Simulation summary

[LDA] cubic HfNF [F-43m], uniaxial strain ε = -2.4% along [111]: V/N = 10.8 Å³ per atom
[PBEsol] TiSn2O6 [C2] (remark: doubtful): electron effective mass m* = 0.78 m₀
[mBJ] rhombohedral Mn2ZrTiO6 [R3], (0001) in-plane biaxial strain of +2.4% (remark: not the ground state): magnetization M = 1.00 μB per atom
[r2SCAN+D3(BJ)] SnSSe [R3m]: density ρ = 5.323 g/cc, mean NN distance = 2.674 Å, a = 3.671 Å, unit-cell edge length c = 18.43 Å, mean Sn-site bond distance (CN = 6) = 2.688 Å
[PBE+D3] cubic SrCuSb [F-43m]: heat of formation = -0.53 eV/atom
[PET-OMat-S (machine-learned potential)] trigonal AgCuRu [P3m1]: lowest zone-center optical phonon frequency (negative if imaginary) = 74.81 1/cm
[PW91] orthorhombic ordered In0.5Ga0.5P [Amm2] (remark: doubtful: it includes the strain energy of another functional's geometry): energy relative to the ordered Pmn21 structure = 7.504 meV/atom
[PBE] trigonal Ge2Ga2O5 [P-3m1] (remark: doubtful: it includes the strain energy of another functional's geometry): heat of formation = -1.16 eV/atom
[PBE+U] Eu2Co2In [P4/mbm]: heat of formation = 0.06 eV/atom
[LDA+SOC] half-Heusler TaFeSb [F-43m], +3% uniaxial strain along [110], other dimensions held (remark: doubtful): electron effective mass m* = 0.35 m₀
[r²SCAN] cubic K2AgSbCl6 [Fm-3m]: calculated E_gap = 1.55 eV
[GFN1-xTB (tight binding)] rhombohedral B2NAs [R3m]: V/N = 9.7 Å³ per atom
[r²SCAN] rhombohedral K4ZnAsP [R3m], uniaxial strain ε = +3% along [11-20]: V/N = 35.9 Å³ per atom
[CHGNet 0.3.0 (machine-learned potential)] bcc tantalum metal, (001) in-plane biaxial strain of +2%: V/N = 18.5 Å³ per atom [lab value: unstrained Ta (Im-3m): volume = 18.01 Å³/atom (diffraction)]
[LDA] monoclinic CrPdOSe [Pm]: heat of formation = -0.74 eV/atom
[PBE+D3(BJ)] trigonal ordered HfS1.75Se0.25 [P3m1]: electron effective mass m* = 0.51 m₀
[SCAN] TaWSe4 [P-3m1]: density of electronic states g(E) within roughly 0.4 eV on either side of the Fermi level = 0.334 states/eV per atom
[MACE-MPA-0 (machine-learned potential)] InGa2As3 [Imm2], -0.5% biaxial strain in the (010) plane (remark: without LO-TO splitting): top zone-centre optical mode = 245 1/cm
[PBE] tetragonal ordered Ta1.5Nb0.5O5 [P4mm]: heat of formation = -2.71 eV/atom
[optB88-vdW] ZrPtSiP [P4/nmm]: density of electronic states g(E) within roughly 0.2 eV on either side of the Fermi level = 0.429 states/eV per atom
[PET-MAD-S 1.6+D3(BJ) (machine-learned potential)] orthorhombic Hg4SSeTe2 [Amm2]: heat of formation = -0.20 eV/atom
[GLLB-SC] rhombohedral barium titanium oxide: calculated direct band gap = 4.968 eV [lab value: BaTiO3 (tetragonal, P4mm): smallest direct gap = 3.05 eV (single crystal, 298 K, from k^2 extrapolation, optical absorption edge)]
[r²SCAN] monoclinic Pt3Ni4 [Cm], in the ferromagnetic phase (remark: doubtful: it includes the strain energy of another functional's geometry): heat of formation = -0.09 eV/atom
[EAM (force field)] gold: G_H = 27.53 GPa, modulus of elasticity (Hill average) = 78.29 GPa, C11 = 186.5 GPa, C12 = 157.5 GPa, C44 = 42.21 GPa, polycrystalline Poisson's ratio ν (Hill average) = 0.422 [lab value: shear modulus = 27 GPa (polycrystal, pure, annealed), Young's modulus = 78.5 GPa (fcc, hard-drawn metal), C11 = 186 GPa (single crystal, 298 K, adiabatic), C12 = 163 GPa (fcc, 298 K), C44 = 42 GPa (fcc), Poisson's ratio = 0.44 (293 K)]
[PBE+D3(BJ)] monoclinic WMo3S4Te4 [Pm], (001) in-plane biaxial strain of +0.5%: density of electronic states g(E) within roughly 0.4 eV on either side of the Fermi level = 0.355 states/eV per atom, energy difference ΔE with respect to the unstrained lattice = 0.599 meV/atom, average in-plane normal stress (+ tensile, − compressive) = 0.950 GPa
[PBEsol] MgCdSn2O6 [Pmn21], +0.75% biaxial strain in the (001) plane: a = 7.889 Å, length of lattice vector b = 5.567 Å, unit-cell edge length c = 5.337 Å, density ρ = 6.662 g/cc, mean NN distance = 2.089 Å, shortest O–neighbor distance in the first coordination shell = 2.053 Å
[HSE06@PBE] 2H-molybdenum ditelluride [P63/mmc], (0001) in-plane biaxial strain of +1.5%: calculated E_gap = 0.99 eV [lab value: unstrained MoTe2 (2H, P63/mmc): band gap = 1.0 eV]
[PBE] cubic La3YN [Pm-3m] (remark: without LO-TO splitting): top zone-centre optical mode = 209 1/cm
[r²SCAN] orthorhombic ordered PtSn0.5Si0.5 [Pmn21], (001) in-plane biaxial strain of +2%: V/N = 17.6 Å³ per atom
[PBE] LaScSi2O7 [C2], at 16 GPa: V/N = 11.6 Å³ per atom
[GW (G0W0 from PBE)] orthorhombic ordered Si0.5Ge0.5 [Pmm2]: calculated E_gap = 0.99 eV [lab value: Si0.5Ge0.5 (alloy, amorphous): optical gap = 1.45 eV (film, hydrogenated a-Si,Ge:H, about 50 at.% Ge, glow discharge, Tauc plot)]
[r²SCAN] hcp metallic lithium: lowest zone-center optical phonon frequency (negative if imaginary) = 122.9 1/cm